* HfTi$_2$MnO$_6$ (R3, no. 146): PET-OMat-S (machine-learned potential) C$_{44}$ 63.52 GPa, Poisson's ratio (Hill) 0.334, longitudinal sound speed in the polycrystalline material 6.480 km/s, transverse sound velocity v$_t$ of the polycrystalline aggregate 3.237 km/s, elastic Debye temperature θ$_D$ 479.2 K
* ZrGeTe (P4/nmm, no. 129), +2.4% uniaxial strain along [001]: DFT (LDA) cell volume per atom 21 Å³ per atom; vs experimental value: unstrained ZrGeTe (P4/nmm): volume 21.42 Å³/atom (diffraction)